Computed values

Ti3Pt3Ge2Si (P3m1), -1% biaxial strain in the (0001) plane by PBE => calculated band gap 0.8 eV
cubic KCdF3 (Pm-3m) by WC => volume 17 Å³ per atom [experiment: KCdF3 (Pnma): volume = 16.13 Å³/atom (diffraction)]
monoclinic Zn3PbSSe2Te (Pm, No. 6) by PBE => density 5.418 g/cm³, mean distance to the nearest neighbour 2.517 Å, lattice constant a 7.102 Å, lattice constant b 4.063 Å, lattice constant c 7.684 Å, β of the conventional cell 94.79 °
rhombohedral Ta4ZrCN4 (R3m, No. 160), pressure: 7.5 GPa by PBE => density of states within about 0.2 eV of the Fermi level 0.401 states/eV per atom
orthorhombic RuCoPdSi6 (ruthenium cobalt palladium silicide) (Imm2, No. 44) by PBEsol => density 5.661 g/cm³, mean distance to the nearest neighbour 2.329 Å, lattice constant a 3.814 Å, lattice constant b 6.197 Å, lattice constant c 10.79 Å, mean distance from the Pd site to its 8 nearest neighbours 2.533 Å
trigonal In3As2P (P3m1, No. 156) by PBE+D3 => bulk modulus 55 GPa
trigonal Al2InGa3As6 (aluminum indium gallium arsenide) (P31m, No. 157), (0001) plane strained biaxially by +1.6% by MACE-MPA-0 (machine-learned potential) => energy relative to the unstrained cell 5.294 meV/atom, mean in-plane stress, positive in tension 2.091 GPa
monoclinic CoPt2Ni3 intermetallic (Cm, No. 8) by MACE-MPA-0 (machine-learned potential) => volume 13 Å³ per atom